Calculated properties

HSE06 hybrid DFT gives HgBrI (#115) a calculated Eg of 1.8 eV. Experiment gives HgBrI (alloy, Cmc21) a band gap of 2.7 eV (approximate absorption edge from UV-vis diffuse reflectance).